Formula  Symmetry  System  Theory  Remark  Result  lab value
Rb₃PdCoO₄  Cmcm, no. 63  -  PBE+U  -  net magnetization 0.00 μ_B/atom  -
ZrWO₅  I4mm, no. 107  -  PET-MAD-S 1.6 (machine-learned potential)  without LO-TO splitting  highest Γ-point phonon frequency 1031 1/cm  -
KCaPbNbO₆  F4̄3m, no. 216  -  MACE-MPA-0 (machine-learned potential)  -  formation energy per atom -2.13 eV atom⁻¹  -
TiSe₂  -  2D sheet, using the SnSe₂ cell parameters  PBEsol  without LO-TO splitting  highest Γ-point phonon frequency 229 1/cm  -
Mn₂PtNi₅  P4/mmm, no. 123  -  PBEsol  -  length of lattice vector a 3.591 Å; unit cell dimension c 7.111 Å; mass density 10.84 g/cm^3; average nearest-neighbor distance 2.492 Å; minimum first-shell coordination distance d_min of Pt 2.539 Å; first-shell Pt bond distance (max.) 2.579 Å  -
W2Sn2S5Te3  P3m1  -0.5% biaxial strain in the (0001) plane  r2SCAN+D3(BJ)  -  density of states within about 0.4 eV of the Fermi energy 0.220 states/eV per atom; energy difference ΔE with respect to the unstrained lattice 0.720 meV atom⁻¹; mean in-plane normal stress in the tension-positive convention -0.925 GPa  -
ordered Mg₀.₂₅Zn₀.₇₅O  Amm2, no. 38  -  PBE  -  length of lattice vector a 3.277 Å; unit-cell parameter b 6.537 Å; unit cell dimension c 9.208 Å; mass density 4.788 g/cm^3; average nearest-neighbor distance 1.994 Å  -
Mg3As2  Pn-3m  +0.8% biaxial strain in the (001) plane  r2SCAN  -  volume 23.7 Å³/atom  unstrained Mg3As2 (Pn-3m): volume = 22.70 Å³/atom (diffraction)